Simulation summary

PBE gives ReMo (R-3m, rhombohedral) (at 16 gigapascals) a volume of 14.7 Å³/atom.

Experimentally, PbPd2Li (Fm-3m) has a volume of 16.26 Å³/atom (diffraction). PET-OMAD-S (machine-learned potential) predicts that PbPd2Li (Fm-3m, cubic) has a volume of 16.3 Å³/atom.

rev-vdW-DF2 predicts that AlB3N4 (P-6m2, hexagonal) (at 2 gigapascals) has a volume of 10.1 Å³/atom.

MACE-MPA-0 (machine-learned potential) predicts that AlInCu2S4 (P-3m1, trigonal) has a volume of 21.0 Å³/atom.